Within r2SCAN+U+rVV10, Fe(OH)3·H2O in Pc is found to have a formation enthalpy of -1.21 eV atom⁻¹. Within r2SCAN+rVV10, TaS4I in P2/m, no. 10 is found to have a magnetic moment per atom of 0.00 μB/atom. Measurements on Ho2SiO5 (P21/c) find a volume of 12.47 Å³/atom (diffraction). Within HSE, Ho2SiO5 in P21/c is found to have a mean atomic volume of 12.3 A^3/atom. NaYTc2O6 in Pmc21, no. 26 was studied in PBE0, where its bandgap calculated with the PBE0 hybrid functional equals 3.30 eV. Rb2HfS3 in C2/m, no. 12 was studied in r²SCAN, where its formation enthalpy equals -1.66 eV atom⁻¹. Within r²SCAN, Ni4O5 in P-3m1 is found to have a mean atomic volume of 10.2 A^3/atom. Within r²SCAN, MgFeBeH6 in R3, no. 146 is found to have a theoretical E_g^dir of 2.06 eV. Measurements on K3BaCu7S6 (C2/m) find a volume of 21.34 Å³/atom (100 K, diffraction). Within r²SCAN, K3BaCu7S6 in C2/m, no. 12 is found to have a mean atomic volume of 21.3 A^3/atom. Within HSE, CsTaB2O6 in Pmn21, no. 31 is found to have a theoretical E_g^dir of 5.37 eV, a crystallographic density D_x of 4.89 g/cm3 and an E_hull (compound itself excluded from the hull) of -35 meV per atom. Within r²SCAN, KSc2InSe4 in P2/m, no. 10 is found to have a r2SCAN-calculated ε_inf of 8.41. TlAsTe2 in P-3m1, no. 164 was studied in r2SCAN+rVV10, where its formation enthalpy equals -0.11 eV atom⁻¹. Ba2AgFeO4 in P4/mmm, no. 123 was studied in r²SCAN, where its magnetic moment per atom equals 0.00 μB/atom.